First-principles data

Crystal & Symmetry & Method & Result & observed \\
\hline
monoclinic Cs2ThBr4Cl2 & C2/m & r2SCAN+rVV10 & conduction-band effective mass along c 33 mₑ & - \\
Li5MnO4 & P-1 & r2SCAN+U & conduction-band effective mass at 23° from [1−11] 2.2 mₑ; conduction-band effective mass at 20° from [10−1] 3.5 mₑ; effective mass mn* for electrons 21° away from the a axis 18 mₑ & - \\
monoclinic Ca2InIrO6 & P21/c & r²SCAN & conduction-band effective mass along c 4.1 mₑ; electron effective mass along b 5.7 mₑ; electron effective mass m* parallel to the reciprocal axis a* 9.7 mₑ & - \\
LaYCo2O6 & Pmc21 & r2SCAN+U & electron mass parallel to the a-axis 1.1 mₑ; electron effective mass along b 1.1 mₑ; conduction-band effective mass along c 1.2 mₑ & - \\
Li2NpCl6 & P42/mnm & r²SCAN & me* (∥ ab) 11 mₑ & - \\
orthorhombic Cu2O & Cmcm & r²SCAN & electron mass parallel to the a-axis 0.77 mₑ; conduction-band effective mass along c 1.1 mₑ; electron effective mass along b 3.5 mₑ & Cu2O (Pn-3m): electron mass = 0.96 m_e; Cu2O (cuprite, Pn-3m): electron mass = 0.98 m_e (cyclotron resonance) \\
KAgTeF6 & P3 & r²SCAN & me* (∥ ab) 3.0 mₑ; conduction-band effective mass along c 1.2 mₑ & - \\
tetragonal Ba4SiAs4 & P42/nmc & r2SCAN+rVV10 & me* (∥ ab) 0.48 mₑ; conduction-band effective mass along c 0.74 mₑ & - \\
monoclinic CmSbBr6 & C2 & r2SCAN+rVV10 & electron eff. mass (8° off the (100) normal) 35 mₑ; electron effective mass along b 42 mₑ & - \\
TlRe3Se4Cl2 & P-1 & r2SCAN+rVV10 & effective mass mn* for electrons 6° away from the a axis 0.57 mₑ; electron effective mass at 7° from the normal to the ac plane 2.6 mₑ; effective electron mass along c* 15 mₑ & - \\
monoclinic HgBrF5 & C2/c & r2SCAN+rVV10 & me* (11° from [001]) 0.57 mₑ; electron eff. mass (11° off the (100) normal) 2.5 mₑ; electron effective mass along b 5.9 mₑ & - \\
monoclinic Li4YSbO6 & C2 & r²SCAN & conduction-band effective mass at 10° from [101] 0.48 mₑ; electron effective mass along b 0.49 mₑ; conduction-band effective mass at 12° from [10−1] 0.70 mₑ & - \\